First-principles data

RbSCN (space group R3m, rhombohedral) by PBEsol, harmonic => lowest optical phonon at Γ (negative if imaginary) by PBEsol 54 cm⁻¹, highest phonon at Γ without the LO shift by PBEsol 2049 cm⁻¹, lowest phonon among the waves that double the cell (negative if imaginary) by PBEsol -60 cm⁻¹, most imaginary phonon (negative, or 0 if there is none) by PBEsol -60 cm⁻¹, top of the phonon spectrum by PBEsol 2086 cm⁻¹
Li5Zn2Ge2 (space group P-3m1, trigonal), without spin polarization by r2SCAN => density 4.03 g/cm³, cohesive energy 2.44 eV/atom, states at Fermi level 0.13 per eV per atom
NaHfON (space group R-3m, rhombohedral) by HSE06 => calculated least direct gap 5.13 eV
cubic K2GeF6, start: r²SCAN by G0W0@r2SCAN => least direct gap by G0W0 from r2SCAN 11.72 eV, excess of the least direct gap over the band gap by G0W0 from r2SCAN 0.00 eV
WS2 (space group Pma2) by PBE => formation energy -0.68 eV/atom [experimental value: WS2 (P63/mmc): formation enthalpy -62 kcal/mol (298 K)]
Ir2B3 (space group C2/m, monoclinic) by r2SCAN => shear modulus 70 GPa, Young's modulus 192 GPa
Li2ZrN2 (space group P-3m1, trigonal) by r2SCAN => shear modulus 122 GPa, Young's modulus 285 GPa
FeBrCl (space group P2/m) by r2SCAN+rVV10 => largest atomic moment 3.55 μB, magnetisation 0.00 T, lead of parallel spins over the best other order -47 meV per magnetic atom
V2MoO8 (space group Cm) by r2SCAN => magnetic moment 0.00 μB/atom
SrEuSe2 (space group P63mc, hexagonal) by r2SCAN => volume 30.2 Å³/atom
CsPF6 (space group Pa-3) by r2SCAN0 => calculated band gap 11.51 eV
BI3 (space group P63/m) by r2SCAN+D4 => volume 39.7 Å³/atom [experimental value: volume 38.48 Å³/atom (diffraction)]